Calculations on PbGe3C2 (P3m1) with DFT-HSE06 (remark: doubtful: it includes the strain energy of another functional's geometry) yield a ΔE$_{f}$ of 0.86 eV/atom.
With DFT (LDA), we obtain for half-Heusler HfPtPb (F-43m) a ΔE$_{f}$ of -0.72 eV/atom.
With DFT-PBEsol, we obtain for Co$_{2}$Mo$_{3}$Fe$_{9}$ (#38) (under 5 GPa pressure) a V/N of 11.5 A^3/atom.
Calculations on Re$_{2}$NbS$_{3}$Se$_{3}$ (#156) with DFT (LDA) yield an electronic DOS in a window of about ±0.2 eV centered on the Fermi energy of 0.853 states/eV per atom.
With DFT-PBEsol, we obtain for GdNbO$_{4}$ (gadolinium niobate) (#15) (+2% [010] uniaxial strain) a net spin moment of 1.17 μB/atom.
Calculations on Pb$_{2}$KRbP$_{2}$ (#156) with DFT-HSE06 yield a computed energy gap of 0.86 eV.
Calculations on AuNi$_{2}$Zn$_{9}$ (#123) with DFT-PBEsol (remark: doubtful) yield a V/N of 13.2 A^3/atom.
With LDA+U, we obtain for GeO2 (P63/mmc) a computed energy gap of 2.55 eV. When GeO2 (rutile, P42/mnm) is measured, the band gap is 4.68 eV (10 K, optical absorption).
With DFT-HSE06, we obtain for ZrLa$_{2}$MgO$_{6}$ (#148) (biaxial ε$_{∥}$ = +0.5%, (0001) plane) an onset energy of strong light absorption (abs. coeff. 10/μm) of 6.607 eV, a reflectivity R(λ = 589 nm) of 11.44 %, an index of refraction n for 589 nm light of 2.022, a k at 589 nm of 0.000, an index of refraction n for 193 nm light of 2.745 and a k at 193 nm of 0.059.
With DFT-r2SCAN, we obtain for Pt$_{4}$TiZr$_{2}$Si$_{4}$ (#71) a V/N of 16.0 A^3/atom.
Calculations on Ge$_{4}$Si$_{5}$C$_{3}$ (#6) with DFT-r2SCAN yield a V/N of 16.1 A^3/atom.
With MS-B86bl, we obtain for Pb$_{2}$Pt$_{2}$La (#129) a computed energy gap of 0.00 eV.
With BEEF-vdW, we obtain for Ga$_{3}$OsMg$_{2}$ (#166) an electronic DOS in a window of about ±0.4 eV centered on the Fermi energy of 0.382 states/eV per atom.
Calculations on Cd$_{3}$Pb$_{3}$SeTe$_{5}$ (#8) with MACE-MPA-0 (machine-learned potential) yield an incompressibility of 16 GPa.
With DFT-r2SCAN, we obtain for AlBiCu$_{2}$Se$_{4}$ (#121) a computed direct gap E$_{g}$,dir of 0.755 eV.
Calculations on OsMn$_{2}$Si (#216) with OFR2 yield a ΔE$_{f}$ of -0.33 eV/atom.